First-principles data

monoclinic ordered CdS0.75Te0.25 (C2/c) was studied in PBEsol, where its ρ equals 6.453 g/cc, its nearest-neighbor distance averaged over all atoms equals 2.657 Å, its cell parameter a equals 7.881 Å, its lattice constant b equals 15.78 Å, its c lattice constant equals 6.804 Å and its conventional-cell β equals 125.0 °. Within r2SCAN, orthorhombic Al5Ni6Ge (Cmmm) is found to have a ρ of 6.573 g/cc, a nearest-neighbor distance averaged over all atoms of 2.468 Å, a cell parameter a of 4.049 Å, a lattice constant b of 12.15 Å, a c lattice constant of 5.749 Å and a ⟨d⟩ from the Ge site to its 8 NNs of 2.464 Å. Rh2B3 (P63/mmc) was studied in r2SCAN, where its ρ equals 8.117 g/cc, its nearest-neighbor distance averaged over all atoms equals 2.073 Å, its cell parameter a equals 3.028 Å, its c lattice constant equals 12.28 Å and its ⟨d⟩ from the Rh site to its 7 NNs equals 2.186 Å. Within PBEsol, V5Au7 (C2/m) is found to have a ρ of 14.74 g/cc, a nearest-neighbor distance averaged over all atoms of 2.700 Å, a cell parameter a of 9.024 Å, a lattice constant b of 3.810 Å, a c lattice constant of 11.42 Å and a conventional-cell β of 110.4 °. LiIn3P2Te2 (P-4m2) was studied in PBEsol, where its ρ equals 4.869 g/cc, its nearest-neighbor distance averaged over all atoms equals 2.612 Å, its cell parameter a equals 4.276 Å, its c lattice constant equals 12.47 Å and its ⟨d⟩ from the Li site to its 4 NNs equals 2.688 Å. In the lab, BaCuSF (P4/nmm) shows a = 4.123, c = 9.033 Å. tetragonal barium copper sulfur fluoride (BaCuSF) (P4/nmm) was studied in PBEsol, where its ρ equals 5.736 g/cc, its nearest-neighbor distance averaged over all atoms equals 2.490 Å, its cell parameter a equals 4.037 Å, its c lattice constant equals 8.951 Å and its ⟨d⟩ from the S site to its 4 NNs equals 2.396 Å. Sn2GeS3 (C2/c) was studied in r2SCAN, where its ρ equals 4.851 g/cc, its nearest-neighbor distance averaged over all atoms equals 2.677 Å, its cell parameter a equals 7.077 Å, its lattice constant b equals 11.96 Å, its c lattice constant equals 6.933 Å and its conventional-cell β equals 108.5 °. monoclinic Pd3ZrGe4 (Pm) was studied in r2SCAN, where its ρ equals 8.310 g/cc, its nearest-neighbor distance averaged over all atoms equals 2.550 Å, its cell parameter a equals 5.965 Å, its lattice constant b equals 3.782 Å, its c lattice constant equals 6.210 Å and its conventional-cell β equals 90.79 °. trigonal ordered WVS0.5Se3.5 (P3m1) was studied in r2SCAN+D3(BJ), where its ρ equals 7.273 g/cc, its nearest-neighbor distance averaged over all atoms equals 2.487 Å, its cell parameter a equals 3.295 Å, its c lattice constant equals 25.61 Å and its ⟨d⟩ from the W site to its 6 NNs equals 2.529 Å. Within PBEsol, monoclinic Cd2BaK2Se4 (C2/m) is found to have a ρ of 4.367 g/cc, a nearest-neighbor distance averaged over all atoms of 2.863 Å, a cell parameter a of 17.07 Å, a lattice constant b of 4.371 Å, a c lattice constant of 8.526 Å and a conventional-cell β of 115.3 °. Within r2SCAN+D3(BJ), monoclinic W3SSe5 (Cm) is found to have a ρ of 8.947 g/cc, a nearest-neighbor distance averaged over all atoms of 2.486 Å, a cell parameter a of 13.14 Å, a lattice constant b of 3.280 Å, a c lattice constant of 9.993 Å and a conventional-cell β of 122.5 °. Within PBEsol, trigonal MoVTiN3 (P3m1) is found to have a ρ of 7.108 g/cc, a nearest-neighbor distance averaged over all atoms of 2.074 Å, a cell parameter a of 2.924 Å, a c lattice constant of 7.470 Å and a ⟨d⟩ from the Mo site to its 6 NNs of 2.158 Å. When CdCu2GeTe4 (tetragonal, I-42m) is measured, the density is 6.05 g/cm³. monoclinic CdCu2GeTe4 (C2) was studied in r2SCAN, where its ρ equals 5.937 g/cc and its nearest-neighbor distance averaged over all atoms equals 2.608 Å. Within PBEsol, tetragonal Ni6CrY (P4/mmm) is found to have a ρ of 8.459 g/cc, a nearest-neighbor distance averaged over all atoms of 2.471 Å, a cell parameter a of 3.655 Å, a c lattice constant of 7.247 Å and a ⟨d⟩ from the Ni site to its 12 NNs of 2.580 Å. Within PBEsol, tetragonal Zn2Cu9Fe (P4/mmm) is found to have a ρ of 8.930 g/cc, a nearest-neighbor distance averaged over all atoms of 2.544 Å, a cell parameter a of 3.618 Å, a c lattice constant of 10.78 Å and a ⟨d⟩ from the Cu site to its 12 NNs of 2.552 Å. orthorhombic NbTaZnSb3 (I212121) was studied in r2SCAN, where its ρ equals 9.667 g/cc, its nearest-neighbor distance averaged over all atoms equals 2.818 Å, its cell parameter a equals 5.362 Å, its lattice constant b equals 5.363 Å, its c lattice constant equals 16.83 Å and its ⟨d⟩ from the Zn site to its 8 NNs equals 2.783 Å.